DFT results

Zn3Mg5S4Se4 [#8] | revTPSS (remark: doubtful: it includes the strain energy of another functional's geometry) | formation energy from the elements: -1.10 eV/atom
SnMn2CdO6 [#164] | GGA-PBEsol | density: 6.163 g/cm³ | average nearest-neighbour interatomic distance: 1.951 Å | a: 3.429 Å | cell length c: 11.56 Å | mean Sn-site bond distance (CN = 8): 2.273 Å
FeRuAl2O6 [#146] | PET-OMat-S (machine-learned potential) | lowest zone-centre optic mode frequency (negative when imaginary): 166.5 cm⁻¹
CrInO3 [#161], biaxially strained by +2% in the (10-10) plane | r2SCAN+rVV10 | maximum local spin moment: 2.900 Bohr magnetons [measured: CrInO3 (Pnma): ordered moment 2.5 μB (for Cr, at 1.5 K, by neutron diffraction, on a polycrystal)]
Si2GeO6 [#5], biaxially strained by +1.2% in the (001) plane | GGA-PBEsol | distance from Ge to its farthest first-shell neighbor: 1.760 Å | lattice strain perpendicular to the (001) planes: -0.449 %
SbFeO2F2 [#15] | SCAN | maximum local spin moment: 4.144 Bohr magnetons
Cd3SiS [P3m1] | r2SCAN meta-GGA | density: 6.109 g/cm³ | average nearest-neighbour interatomic distance: 2.752 Å | a: 3.657 Å | cell length c: 9.325 Å | mean Cd-site bond distance (CN = 10): 3.161 Å
Ga4N3As [#156] | GGA-PBE | density: 5.745 g/cm³ | average nearest-neighbour interatomic distance: 2.032 Å | a: 3.394 Å | cell length c: 11.47 Å | mean N-site bond distance (CN = 4): 2.027 Å
HgCdBeSe3 [#156] | GGA-PBEsol | lowest zone-centre optic mode frequency (negative when imaginary): 20.61 cm⁻¹
AlGeSiO6 [P2], +0.8% biaxial strain in the (001) plane | DFT-LDA | density of states within about 0.2 eV of the Fermi energy: 0.745 states/eV per atom | total energy per atom referenced to zero strain: 0.573 meV atom⁻¹ | average of the two in-plane principal stresses (tension taken as positive): 0.803 GPa
PdMn3N [#115] | GGA-PBE | total magnetic moment per atom: 0.00 μB/atom
ScBiO3 [#160] | MACE-MPA-0 (machine-learned potential) | cell volume per atom: 15.3 Å³ per atom [measured: ScBiO3 (C2): volume 13.73 Å³/atom (diffraction)]
CuIn2 [#225] | GGA-PBE | cell volume per atom: 21.9 Å³ per atom
spinel Al2MgS4, biaxially strained by -0.5% in the (001) plane | HSE06 hybrid DFT | computed smallest direct gap: 3.514 eV [measured: unstrained Al2MgS4 (Pnma): band gap 4.14 eV (single crystal, 300 K, optical energy gap)]
SbP, sheet, +1.5% biaxial strain in its plane | GGA-PBE | average nearest-neighbour interatomic distance: 2.479 Å | thickness excluding van der Waals radii: 2.422 Å | d_min(Sb–first shell): 2.587 Å | distance from Sb to its farthest first-shell neighbor: 2.830 Å
AlZn2Mg6N [#123] | PET-OMat-S (machine-learned potential) | elastic tensor component C44: 1.40 GPa
Ir5Ru3 [#38], biaxially strained by -1.2% in the (001) plane | GGA-PBEsol | total energy per atom referenced to zero strain: 9.585 meV atom⁻¹ | average of the two in-plane principal stresses (tension taken as positive): -9.448 GPa
Ti2SrBaO6 [#160], biaxially strained by -2% in the (0001) plane | TASK | computed smallest direct gap: 2.783 eV [measured: Ti2SrBaO6 (alloy, Pm-3m): smallest direct gap 3.96 eV (film, optical transmittance)]
GaInO3 [#148], ε = -2.4% along [1-100], all other strain components zero | GGA-PBEsol (remark: doubtful) | reciprocal of the direction-averaged inverse hole effective mass: 1.440 m₀
MoWN [#160], at 1.5 GPa | GGA-PBEsol | cell volume per atom: 11.8 Å³ per atom
Ge11Si [Cm], -0.5% biaxial strain in the (010) plane | GFN1-xTB (tight binding) | total energy per atom referenced to zero strain: 0.448 meV atom⁻¹ | average of the two in-plane principal stresses (tension taken as positive): -0.608 GPa
ordered Mg0.5Zn0.5O [#166], biaxially strained by +0.75% in the (0001) plane | GGA-PBE | lowest zone-centre optic mode frequency (negative when imaginary): 146.5 cm⁻¹
NiPt3Ti4Ge4 [#160] | GGA-PBEsol | formation energy from the elements: -0.84 eV/atom
RuMnAs [#189] | GGA-PBE | density of states within about 0.2 eV of the Fermi energy: 0.447 states/eV per atom | spin polarization near E_F: -38.23 % | maximum local spin moment: 3.586 Bohr magnetons